Computed values

* WVO₄ [Pbcn, #60], (010) face, 5.5 Å thin film: DFT-PBEsol (remark: not the ground state) density of states within about 0.2 eV of the Fermi level 0.372 states/eV per atom, spin polarisation near the Fermi level 95.19 %, largest spin moment on one atom 1.946 μB
* ordered PtS₀.₅Se₀.₅ [P4̄m2, #115], antimony substituting for sulfur (SbS), 1 of 8 replaced: MACE-MPA-0 (machine-learned potential) substitution energy 0.84 eV
* CoNi₂Se₄ [C2/m, #12], (001) face, 10.6 Å thin film: r²SCAN+SOC (remark: doubtful: it includes the strain energy of another functional's geometry) surface energy 0.98 J/m2
* Ag₅In₄ [P1̄, #2], (010) face, 9.1 Å thin film: DFT-r2SCAN work function 4.24 eV
* Ba₇SrPb₂Te₁₀ [Amm2, #38]: HSE12s (remark: doubtful: it includes the strain energy of another functional's geometry) energy of mixing from Sr4PbTe5 and Ba4PbTe5 in the I4/mmm structure 6.282 meV/atom
* CaMg₂Cu₂ [Cmc2₁, #36]: DFT-PBEsol (remark: doubtful) density of states within about 0.2 eV of the Fermi level 0.476 states/eV per atom
* ordered Sn₀.₂₅Ge₀.₇₅ [R3̄m, #166], silicon substituting for tin (SiSn), 1 of 8 replaced: DFT-PBEsol density of states within about 0.4 eV of the Fermi level 0.081 states/eV per atom
* Ta₂MoSi₂ [P4/mbm, #127]: DFT-PBEsol calculated band gap 0.00 eV
* MgHfZn₂ [Fm3̄m, #225], gallium substituting for zinc (GaZn), 1 of 16 replaced: GAM density of states within about 0.4 eV of the Fermi level 0.410 states/eV per atom
* WPt₂Ni [I4/mmm, #139]: rev-vdW-DF2 density of states within about 0.2 eV of the Fermi level 0.711 states/eV per atom, mean Fermi velocity 3.399 10⁵ m/s
* Y₂Pt₆Si [C2/m, #12]: vdW-DF3-opt1 density of states within about 0.2 eV of the Fermi level 0.387 states/eV per atom
* PdSe₆Br₂ [P1̄, #2], neutral selenium vacancy (VSe) (site 2 of 3), 27-atom supercell, referenced to the pure elements: r²SCAN+D3(BJ) formation energy 1.18 eV
* CuIn5 [I4/mcm], (100) surface, 10.4 Å film: GAM (remark: doubtful: it includes the strain energy of another functional's geometry) surface energy 0.41 J/m2
* Y₉Al₃N₂ [P3̄m1, #164], neutral aluminum antisite on the yttrium site (AlY) (13-fold site), 28-atom supercell, referenced to the pure elements: DFT (LDA) (remark: doubtful: it includes the strain energy of another functional's geometry) formation energy 0.76 eV
* TaVO₅ [Pnma, #62], tin substituting for vanadium (Sn_V), 1 of 4 replaced: DFT-PBEsol substitution energy 6.06 eV
* YNi₂In [R3̄m, #166], (112̄0) face, 6.6 Å thin film: DFT-r2SCAN work function 3.91 eV
* stannite Cu₂CdSiTe₄, antimony substituting for cadmium (SbCd), 1 of 4 replaced: r²SCAN+rVV10 (remark: doubtful) net spin moment of the cell 0.166 μB, largest spin moment on one atom 0.058 μB
* Zr₂TaSi₂ [P4/mbm, #127]: MS-B86bl formation energy -0.82 eV/atom
* Ti2Cl3I3 [Amm2]: HSE06+D3(BJ) largest spin moment on one atom 0.010 μB
* Ba₂IrAgN [P4/mmm, #123], neutral barium vacancy (VBa), 30-atom supercell, referenced to the pure elements: DFT-HSE06 (remark: doubtful: it includes the strain energy of another functional's geometry) formation energy 2.38 eV
* HfNi₂Si₂ [I4/mmm, #139], (100) face, 5.6 Å thin film: DFT-r2SCAN work function 4.65 eV
* Sc2Mn2CoAl [C2/m]: PET-OMat-S (machine-learned potential) transverse speed of sound in a polycrystal 3.298 km/s, elastic Debye temperature 444.3 K
* L10 NiPt [P4/mmm, #123]: DFT-r2SCAN density of states within about 0.4 eV of the Fermi level 1.087 states/eV per atom, spin polarisation near the Fermi level -59.84 %, largest spin moment on one atom 0.878 μB; vs experiment: Ni0.5Pt0.5 (alloy, Fm-3m): ordered moment 0.28 μB (for Ni, magnetic diffuse neutron scattering)
* Ca₄IrO₆ [R3̄c, #167], silver substituting for calcium (AgCa) (8-fold site), 1 of 16 replaced: DFT-PBEsol substitution energy 6.24 eV
* V₄SnC₂Se [P6̄m2, #187]: HISS density of states within about 0.2 eV of the Fermi level 0.349 states/eV per atom
* Al₅N₃As₂ [C2, #5]: PET-OMat-S+D3(BJ) (machine-learned potential) formation energy -0.85 eV/atom
* PtAuCuIn [I-4m2], (100) surface, 4.0 Å film: DFT-r2SCAN surface energy 1.10 J/m2
* Zr₈Zn₄In₃Ga [Immm, #71]: MACE-MPA-0 (machine-learned potential) formation energy -0.32 eV/atom
* V [Fd3̄m, #227], (001) face, 8.0 Å thin film: DFT-r2SCAN work function 3.57 eV; vs experiment: V (Im-3m): work function 4.12 eV (thermionic)
* PdCo₃SiGe₃ [Cm, #8], indium substituting for palladium (InPd), 1 of 4 replaced: DFT-PBEsol density of states within about 0.4 eV of the Fermi level 0.561 states/eV per atom
* CrNi₅ [P4/mmm, #123], (110) face, 6.9 Å thin film: DFT-PBEsol (remark: doubtful) net magnetic moment 0.46 μB/atom
* KHg₂AlS₄ [I222, #23], neutral potassium vacancy (VK), 32-atom supercell, referenced to the pure elements: MACE-MPA-0 (machine-learned potential) formation energy 3.12 eV